{"compound": "RbNaClI(1 1 0) surface", "space_group": "P4mm, No. 99", "system": "12.9 Å thick", "method": "HSE06@PBE", "calculated band gap [eV]": 4.76}
{"compound": "B3 aluminium arsenide", "method": "PBE0@PBE", "calculated band gap [eV]": 2.78, "measured": "band gap 2.16 eV (approximate)"}
{"compound": "PtNiGe₂ (platinum nickel germanide)", "space_group": "P2₁/m, No. 11", "system": "(0 1 0) facet, 7.2 Å thick", "method": "PBE+rVV10L", "calculated band gap [eV]": 0.00}
{"compound": "Si₃Ge₂Sn", "space_group": "Imm2, No. 44", "method": "MS2", "calculated band gap [eV]": 0.63}
{"compound": "Li2ClF", "space_group": "P4/mmm", "system": "(110) surface, 9.5 Å film", "method": "HSE06@PBE", "remark": "doubtful: the cells may differ in a second way, such as a distortion that only some of them made, so their differences needn't come from the stated change", "calculated band gap [eV]": 7.68}
{"compound": "rock-salt LiCl", "space_group": "Fm-3m", "system": "(001) surface, 15.4 Å film", "method": "DFT-HSE06", "calculated band gap [eV]": 7.06, "measured": "bulk LiCl (NaCl structure, Fm-3m): band gap 9.5 eV (approximate value)"}
{"compound": "PbSnSTe(11-20) surface", "space_group": "R3m, No. 160", "system": "8.8 Å thick", "method": "PW91", "calculated band gap [eV]": 0.95}
{"compound": "Mo₄O₂Se₃Te₃", "space_group": "Pm, No. 6", "method": "rev-vdW-DF2", "calculated band gap [eV]": 0.00}
{"compound": "CdZnSSe(11-20) surface", "space_group": "P3m1, No. 156", "system": "6.1 Å thick", "method": "DFT-PBEsol", "calculated band gap [eV]": 2.10, "measured": "Cd0.5Zn0.5S0.5Se0.5 (wurtzite, P63mc): band gap 2.45 eV (film, 300 K, optical transmission)"}
{"compound": "PdNiSi4", "space_group": "R-3m", "system": "(11-20) surface, 3.9 Å film", "method": "DFT-r2SCAN", "calculated band gap [eV]": 0.00}
{"compound": "B2 AlPd", "space_group": "Pm-3m", "method": "DFT-PBEsol", "calculated band gap [eV]": 0.00}
{"compound": "magnesium silicon arsenide (MgSiAs₂)", "space_group": "P3m1, No. 156", "system": "(11-20) facet, 10.1 Å thick", "method": "PBEsol+D3(BJ)", "calculated band gap [eV]": 0.42, "measured": "bulk MgSiAs2 (I-42d): optical gap 1.83 eV (at an unstated temperature)"}
{"compound": "Sb4STe5", "space_group": "P-1", "method": "DFT-HSE06", "remark": "doubtful: the step to a band edge, which was taken from another method's bands, may not hold here", "calculated band gap [eV]": 0.00}
{"compound": "Nb-W-Mo compound Nb₂WMo₂", "space_group": "C2/m, No. 12", "system": "(0 0 1) facet, 8.2 Å thick", "method": "DFT-PBEsol", "calculated band gap [eV]": 0.00}
{"compound": "rock-salt holmium(III) nitride", "method": "DFT-PBEsol", "calculated band gap [eV]": 0.00, "measured": "HoN (Fm-3m): smallest direct gap 1.48 eV (film, optical spectroscopy)"}
{"compound": "2H-SiGe(10-10) surface", "system": "H-passivated thin film, t = 13.6 Å", "method": "HSE06@PBE", "remark": "doubtful: the k-mesh, or the interpolation on it, may be too coarse", "calculated band gap [eV]": 1.34, "measured": "Si0.5Ge0.5 (alloy, amorphous): optical gap 1.45 eV (film, hydrogenated a-Si,Ge:H, about 50 at.% Ge, glow discharge, Tauc plot)"}
{"compound": "AgLiCl₂ (silver lithium chloride)", "space_group": "R-3m, No. 166", "system": "(10-10) facet, 6.4 Å thick", "method": "DFT-PBEsol", "calculated band gap [eV]": 1.29}
{"compound": "CrMoN₂ (chromium molybdenum nitride)", "space_group": "P6₃/mmc, No. 194", "system": "(10-10) facet, 9.6 Å thick", "method": "DFT-PBE", "remark": "doubtful", "calculated band gap [eV]": 0.00}
{"compound": "GST-124 (GeSb₂Te₄)", "space_group": "R3m, No. 160", "method": "DFT-HSE06", "calculated band gap [eV]": 0.39}
{"compound": "NaAgGa₂Br₈ (sodium silver gallium bromide)", "space_group": "Amm2, No. 38", "method": "PBE0", "calculated band gap [eV]": 4.79}
{"compound": "GaAl₃PAs₃(0 1 0) surface", "space_group": "Cm, No. 8", "system": "6.0 Å thick", "method": "HSE06@PBE", "calculated band gap [eV]": 1.00}
{"compound": "NaLiIn₂Te₄ (sodium lithium indium telluride)", "space_group": "I422, No. 97", "method": "DFT-r2SCAN", "calculated band gap [eV]": 0.81}
{"compound": "Al₄P₂AsSb(0 1 0) surface", "space_group": "Cm, No. 8", "system": "4.1 Å thick", "method": "DFT-HSE06", "calculated band gap [eV]": 2.68}
{"compound": "Hf₂Ni₂SiGe", "space_group": "P-4m2, No. 115", "method": "DFT-PBEsol", "calculated band gap [eV]": 0.65}
{"compound": "AuBiAsBr", "space_group": "R3m", "system": "sheet, 2 layers", "method": "revPBE+D3(BJ)", "calculated band gap [eV]": 0.00}
{"compound": "alpha-dibismuth triselenide", "system": "2D slab, 3L", "method": "PBE0@PBE", "calculated band gap [eV]": 1.42, "measured": "Bi2Se3 (tetradymite-type layered, R-3m): optical gap 0.82 eV (few layers, film, 2 layers, optical absorption)"}
{"compound": "LiSe (lithium selenide)", "space_group": "P6₃/mmc, No. 194", "method": "DFT-PBEsol", "remark": "doubtful: the gap is so narrow that the bands may be crossed or inverted", "calculated band gap [eV]": 0.03}
{"compound": "magnesium silicon diphosphide (MgSiP₂)", "space_group": "R-3m, No. 166", "system": "(10-10) facet, 4.1 Å thick", "method": "DFT-PBE", "calculated band gap [eV]": 0.00, "measured": "bulk MgSiP2 (chalcopyrite, I-42d): band gap 2.34 eV (UV-vis-NIR transmittance)"}
{"compound": "Ni-Ag-In compound Ni₂AgIn", "space_group": "P-6m2, No. 187", "method": "DFT-PBEsol", "calculated band gap [eV]": 0.00}
{"compound": "cubic boron monoarsenide(1 1 0) surface", "space_group": "F-43m, No. 216", "system": "15.2 Å thick", "method": "DFT-r2SCAN", "calculated band gap [eV]": 0.53, "measured": "BAs (cubic, F-43m): band gap 2.1 eV (single crystal, (110) face, approximate, interior of cleaved surface, p-type, possible tip-induced band bending, scanning tunnelling spectroscopy)"}
{"compound": "Al₂NP(11-20) surface", "space_group": "P3m1, No. 156", "system": "3.5 Å thick", "method": "DFT-HSE06", "calculated band gap [eV]": 3.54}
{"compound": "4H-carborundum(10-10) surface", "system": "H-passivated thin film, t = 8.0 Å", "method": "HSE06@PBE", "calculated band gap [eV]": 3.77, "measured": "bulk SiC (4H polytype, P63mc): band gap 3.26 eV"}